1. YRh2 (Fd-3m): SCAN unit-cell edge length a 7.467 Å [measured: a = 7.459 Å (C15 Cu2Mg type)]
2. Sr2Bi2O5 (Pnma): vdW-DF3-opt2 unit-cell edge length a 14.303 Å, lattice parameter b 6.192 Å, unit-cell edge length c 7.644 Å [measured: a = 14.307 Å (powder XRD, on the paper's own axes)]
3. NaCl-type caesium fluoride: r2SCAN meta-GGA unit-cell edge length a 6.012 Å [measured: a = 6.01 Å (cF8)]
4. rhombohedral chromium(III) bromide: rVV10 unit-cell edge length a 6.396 Å, unit-cell edge length c 18.209 Å [measured: a = 6.302, c = 18.332 Å (rhombohedral BiI3 type, 300 K, hexagonal setting, powder diffraction)]
5. α-sodium tetrathiophosphate: r2SCAN0 unit-cell edge length a 6.912 Å, unit-cell edge length c 7.098 Å [measured: a = 6.954, c = 7.088 Å (298 K, powder XRD)]
6. Mn2Mo3O8 (P63mc): PBE+U (remark: it relaxed far from the starting structure) unit-cell edge length a 6.287 Å, unit-cell edge length c 9.822 Å [measured: a = 5.795, c = 10.265 Å (12 K, X-ray powder diffraction)]
7. CsCu2I3 (Cmcm): DFT (PBEsol) unit-cell edge length a 10.013 Å, lattice parameter b 13.108 Å, unit-cell edge length c 6.122 Å [measured: a = 10.548, b = 13.172, c = 6.097 Å (diffraction, on the paper's own axes)]
8. Pd2ZrGa (Fm-3m): DFT (PBEsol) unit-cell edge length a 6.369 Å [measured: a = 6.375 Å (polycrystal, powder XRD)]
9. Ba4Ru3O10 (Cmce): BEEF-vdW unit-cell edge length a 5.846 Å, lattice parameter b 13.385 Å, unit-cell edge length c 13.306 Å [measured: a = 5.782, b = 13.279, c = 13.088 Å (300 K, neutron powder diffraction, on the paper's own axes)]
10. hexagonal perovskite Ba5Ta4O15: vdW-DF2 unit-cell edge length a 5.941 Å, unit-cell edge length c 12.133 Å [measured: a = 5.776, c = 11.82 Å (5H)]
11. rutile-type ferrous fluoride: PBE+U unit-cell edge length a 4.802 Å, unit-cell edge length c 3.353 Å [measured: a = 4.696, c = 3.308 Å (experiment column)]
12. spinel Er2CdS4: DFT (PBE) unit-cell edge length a 11.218 Å [measured: a = 11.198 Å (spinel)]